First-principles data

formula & space group & system & theory & result & observed \\
\hline
tetragonal Ni₃MnO₄ & I4/mmm, no. 139 & - & r2SCANh & largest atomic moment 4.14 μB; magnetisation 0.00 T; lead of parallel spins over the best other order -96 meV per magnetic atom & - \\
hexagonal AgNi₂SbTe₂ & P6₃/mmc, no. 194 & - & r2SCAN meta-GGA & net moment 0.00 μB/atom & - \\
monoclinic B₃₇N₃₅ & Cm, no. 8 & - & r2SCAN meta-GGA & net moment 0.00 μB/atom & - \\
cubic Mg₃Cu₂ & P4₁32, no. 213 & - & DFT-LDA & calculated band gap 0.00 eV & - \\
triclinic AuInGa₁₄O₂₄ & P1, no. 1 & - & r2SCANh & calculated band gap 2.28 eV & - \\
tetragonal CaY₄GaS₄ & I4/m, no. 87 & (001) surface plane & r2SCAN meta-GGA & surface energy 0.66 J/m2 & - \\
monoclinic Sr₃AlN₃ & P2₁/c, no. 14 & (102̄) surface plane & r2SCAN+rVV10 & surface energy 1.08 J/m2 & - \\
LuCl2 & P63/mmc & - & r2SCAN+D4 & largest atomic moment 0.28 μB; magnetisation 0.00 T; lead of parallel spins over the best other order -10 meV per magnetic atom & - \\
TaCr2 & Fd-3m & - & GGA-PBEsol & net moment 0.00 μB/atom & - \\
rhombohedral Sr₃Te₂Br₂ & R3̄m, no. 166 & - & HSE06 hybrid DFT & calculated band gap 3.13 eV & - \\
cubic ScCu₄Au & F4̄3m, no. 216 & - & r2SCAN meta-GGA & density 10.00 g/cm³; energy above competing phases -26 meV/atom; cohesive energy 4.16 eV/atom; states at Fermi level 0.54 per eV per atom & - \\
Ta2O5 & P4/nmm & Zr on Ta's site & derived from HSE06, and from the study of a defect (r2SCAN, against HSE06's band edges) & distance of the dopant's acceptor level from the nearer band edge 1.25 eV & - \\
TiPdGe & F-43m & - & r2SCAN meta-GGA & shear modulus 55 GPa; Young's modulus 147 GPa & - \\
tetragonal SrHfN₂ & P4/nmm, no. 129 & - & a search for surface states (r2SCAN) & calculated part of the gap that surface states fill 0.35 eV; calculated reach of filled surface states into the gap 0.03 eV; calculated reach of empty surface states into the gap 0.32 eV & - \\
rhombohedral Sr₃GdB₃N₆ & R3̄m, no. 166 & - & an estimate of Ce³⁺'s light (PBEsol ΔSCF and a learned potential's force constants, scaled to measurement) & estimated energy of Ce³⁺'s 5d-4f emission 2.00 eV & - \\
monoclinic LiAlSi₂N₄ & Pc, no. 7 & - & HSE06 hybrid DFT & calculated band gap 6.02 eV & - \\
cubic MoC & P2₁3, no. 198 & - & r2SCAN meta-GGA & density 8.63 g/cm³; energy above competing phases 860 meV/atom; cohesive energy 5.92 eV/atom; states at Fermi level 0.48 per eV per atom & MoC (phase not stated): density = 9.15 g/cm³ (calculated from X-ray cell) \\
orthorhombic OsPt₂ & Immm, no. 71 & (010) surface plane & r2SCAN meta-GGA & work function 5.42 eV & - \\
orthorhombic AlGe₂Se₆ & C222, no. 21 & - & r2SCAN+rVV10 & shear modulus 13 GPa; Young's modulus 34 GPa & - \\
orthorhombic La₃SnC & Pnma, no. 62 & - & r2SCAN meta-GGA & shear modulus 20 GPa; Young's modulus 53 GPa & - \\
orthorhombic Mn₂Cu₂In₃ & Pnma, no. 62 & - & r2SCAN meta-GGA & shear modulus 35 GPa; Young's modulus 90 GPa & - \\
Hf2OsSi2 & C2/m & - & r2SCAN meta-GGA & calculated band gap 0.00 eV & - \\
hexagonal NaLiSiB₃ & P6₃mc, no. 186 & - & r2SCAN meta-GGA & density 1.80 g/cm³; energy above competing phases 50 meV/atom; cohesive energy 4.47 eV/atom & - \\
monoclinic Ti₃W₂O₁₀ & P2₁/c, no. 14 & - & r2SCAN+U & net moment 0.00 μB/atom & - \\
orthorhombic CuMg₄O₅ & Pnnm, no. 58 & - & HSE06 hybrid DFT & energy of formation -2.35 eV/atom & - \\
rhombohedral RaNi₄O₈ & R3̄m, no. 166 & - & r2SCAN+U & shear modulus 43 GPa; Young's modulus 112 GPa & - \\
hexagonal CsTa₁₄Si₁₄N₃₅ & P6̄, no. 174 & - & r2SCAN meta-GGA & shear modulus 47 GPa; Young's modulus 119 GPa & - \\
Mn4PtB4 & Immm & - & r2SCAN meta-GGA & energy of formation -0.46 eV/atom & - \\
Rh3BO6 & Pnma & - & HSE06 hybrid DFT & calculated band gap 2.25 eV & - \\
Sr15Ti16N32 & P4mm & interstitial H & GGA-PBEsol & binding energy of one added H atom 1.93 eV; volume that one added H atom takes up -2.9 Å³; change of the cell's net moment with one H atom added 0.00 μB & - \\
CsB4CN3 & P63/mmc & - & r2SCAN meta-GGA & volume 15.1 Å³/atom & - \\
rhombohedral Hf₁₈Ti₁₉Si₁₇ & R3m, no. 160 & - & r2SCAN meta-GGA & energy of formation -0.73 eV/atom & - \\